DFT results

1. SiGe2N4(010) in P2_1/m, t_film = 7.6 Å: SCAN EA 4.91 eV
2. TiRh8 intermetallic in I4/mmm: DFT (PBEsol) bulk modulus K 276 GPa
3. RhInBi intermetallic in F-43m, (110) surface, t_film = 11.4 Å: r2SCAN+SOC electron work function 4.35 eV
4. TbAgTe2 in P-421m: SCAN+rVV10 (remark: not the ground state) net magnetic moment μ 1.50 μB/atom
5. MnPd5As (manganese palladium arsenide) in P4/mmm, neutral vacant palladium site (11-fold site), 28-atom supercell, referenced to the pure elements: DFT (r2SCAN) defect formation enthalpy ΔHf 1.40 eV
6. In3Ga5P7As in Cm, neutral vacant phosphorus site (site 4 of 7), 32 atoms per supercell: hybrid DFT (HSE06) theoretical widest gap in the density of states around EF 0.596 eV, theoretical E_gap (HOMO-LUMO) 0.000 eV
7. Zr5Ru intermetallic in P4/mmm: DFT (PBEsol) theoretical energy band gap 0.00 eV
8. Sc3Pt2Al intermetallic in Immm, (100) surface, t_film = 3.5 Å: DFT (PBEsol) theoretical energy band gap 0.00 eV
9. Ta4FeZn intermetallic in P4/mcc, (101) surface, t_film = 7.8 Å: DFT (LDA) (remark: doubtful: it includes the strain energy of another functional's geometry) surface energy per unit area 3.12 J m⁻²
10. lutetium oxybromide, tellurium substitutional on bromine in a sheet, 12.5% Te doping: LAK (remark: doubtful) net spin magnetisation per cell 1 μB, maximum local spin moment 0.445 μB
11. U2Ir2In in P4/mbm, Sn substituting for In, 1 in 6: rVV10 (remark: doubtful) ΔE_sub -0.26 eV
12. ZrCoC (zirconium cobalt carbide) in P-62m, (10-10) surface, t_film = 15.4 Å: DFT (r2SCAN) electronic density of states near the Fermi level (within about 0.2 eV) 0.236 states/eV per atom, spin polarisation in the vicinity of the Fermi level -9.30 %, maximum local spin moment 1.587 μB
13. BaCdOS(11-20) in P6_3mc, t_film = 10.4 Å: hybrid DFT (HSE06) ionization potential 5.24 eV
14. BaCuO6I in P312, sulfur substitutional on oxygen, 4.17% S doping: DD-r2SCANH (remark: doubtful) theoretical widest gap in the density of states around EF 2.035 eV
15. cubic Mo4GaSe8: DFT (r2SCAN) lattice constant a 10.24 angstrom [measured: a = 10.16 Å (diffraction)]
16. SnGe5 in P3m1, neutral Ge vacancy (site 2 of 10), 48-atom cell, Sn-rich: DFT (PBEsol) defect formation enthalpy ΔHf 2.15 eV
17. Ni6CuGe (nickel copper germanide) in P-6m2, neutral helium in an interstitial position, 24-atom supercell, referenced to the pure elements: N12 (remark: doubtful: it includes the strain energy of another functional's geometry) defect formation enthalpy ΔHf 4.14 eV
18. Ta2PtPd4 intermetallic in C2/m, (100) surface, t_film = 13.3 Å: SOGGA electron work function 4.49 eV
19. SrLaAgIn in F-43m, (110) surface, 8.2 Å film: DFT (r2SCAN) mean nearest-neighbour (NN) spacing 3.267 angstrom, vertical distance between the film's topmost and bottommost nuclei 6.012 angstrom, min. internuclear distance 3.102 angstrom
20. Ba2IrO4 (barium iridium oxide) in I4/mmm, (100) surface, t_film = 6.0 Å: DFT (r2SCAN) surface energy per unit area 1.06 J m⁻²
21. NbMo2Pt4Al4 intermetallic in Cm: hybrid DFT (HSE06) (remark: doubtful: the average over energy may be far from the value at the Fermi level itself, and can even change the other way) electronic density of states near the Fermi level (within about 0.4 eV) 0.315 states/eV per atom
22. hexagonal Mn3Ge in P6_3/mmc, zinc substitutional on germanium, sublattice concentration 1/6: DFT (r2SCAN) ΔE_sub 0.40 eV
23. Nb14ZnSn intermetallic in P4/mmm, tungsten substitutional on niobium (site 1 of 5), sublattice concentration 1/28: MACE-MPA-0 (machine-learned potential) ΔE_sub -0.30 eV
24. TiCoAl2 intermetallic in R-3m: DFT (PBEsol) lowest zone-centre optic mode frequency (negative when imaginary) 79.07 cm-1
25. Pd2B (palladium boride) in Pnnm, lithium substitutional on palladium, sublattice concentration 1/16: optB88-vdW electronic density of states near the Fermi level (within about 0.4 eV) 0.266 states/eV per atom
26. scheelite-type CaMoO4 in I41/a, (001) surface, 11.3 Å film: LAK theoretical energy band gap 3.80 eV [measured: bulk CaMoO4 (tetragonal scheelite, I41/a): band gap = 3.79 eV (powder, UV-vis diffuse reflectance)]
27. PdZn3 intermetallic in I4/mmm: r2SCAN-L theoretical energy band gap 0.00 eV
28. MgTl2ZnF6 (magnesium thallium zinc fluoride) in P4/mmm, indium substitutional on thallium, 25% In doping: hybrid DFT (HSE06) theoretical widest gap in the density of states around EF 3.812 eV, theoretical E_gap (HOMO-LUMO) 3.812 eV
29. TlCu3Se2 (thallium copper selenide) in C2/m, (110) surface, t_film = 11.1 Å: HISS+SOC ionization potential 4.97 eV
30. Ti5MoCu2 intermetallic in I4/mmm, (100) surface, t_film = 11.1 Å: DFT (r2SCAN) electronic density of states near the Fermi level (within about 0.2 eV) 1.399 states/eV per atom
31. Hf6RuS (hafnium ruthenium sulfide) in P-1: PET-OMat-S (machine-learned potential) bulk modulus K 123 GPa
32. Zr4Ta2Si3C2 in C2: SCAN theoretical energy band gap 0.00 eV